First-principles data

Formula	Space group	Case	Theory	V/N [Å3/atom]	measured
hexagonal hafnium zirconium ruthenium nitride (HfZr2RuN4)	P-6m2	-	PBEsol	11	-
hexagonal SnPt	-	+1.5% equibiaxial strain in (0001)	revTPSS	20	unstrained SnPt (P63/mmc): volume = 19.78 Å³/atom (diffraction)
monoclinic Ge2BiInTe5	Cm	-	PET-OMat-S (machine-learned potential)	34	-
tetragonal niobium nitride (Nb2N)	P4_2/mnm	-	WC	14	-